Computed values

HSE06 run on ordered TlSe0.5S0.5 (space group Fmmm) finished: calculated minimum vertical gap between the valence and conduction bands = 1.39 eV
HSE06 run on GeSi7 (space group P-43m) finished: BTE-calculated a-axis lattice thermal conductivity κ_L at T = 300 K at the HSE06 level = 70.88 W/(m K), phononic thermal conductivity κ_ph parallel to the crystallographic b axis at 300 K from the BTE at the HSE06 level = 70.88 W/(m K), lattice thermal conductivity along the c axis at 300 K (BTE, HSE06) = 70.88 W/(m K), phonon MFP at 50% of cumulative κ_L at 300 K from the HSE06 Boltzmann transport equation = 362.6 nm, mean lattice contribution to the thermal conductivity at 300 K with all elements monoisotopic (Boltzmann equation, HSE06) = 78.97 W/(m K), proportion of heat-carrying phonon scattering due to 4-phonon interactions at 300 K (Peierls-Boltzmann equation, HSE06 hybrid functional) = 5.0 %
r²SCANh run on CaAl2O4 (space group P21/c) finished: atomic volume = 12 Å3/atom; vs experiment: volume = 12.73 Å³/atom (diffraction)
Eliashberg theory (on r²SCAN's linear response, with PBEsol's spin-orbit correction) run on YTaC2 (space group R-3m) finished: r2SCAN λ⟨ω²⟩ with spin-orbit correction where applied = 523 meV², logarithmic average phonon frequency ω_log = 21.5 meV